Computed values

DFT (r2SCAN) run on LiBi (space group No. 187) finished: energy of formation = -0.34 eV per atom
DFT (PBEsol) run on CsCaAuHg3 (space group No. 156) finished: energy of formation = -0.42 eV per atom
DFT (r2SCAN) run on Zr2TiTe (space group No. 82) finished: energy of formation = -0.48 eV per atom
r²SCAN+rVV10 run on calcium hydride chloride (CaHCl) (space group No. 194) finished: energy of formation = -1.73 eV per atom [observed: CaHCl (P4/nmm): formation enthalpy -504.2 kJ/mol (at 298 K)]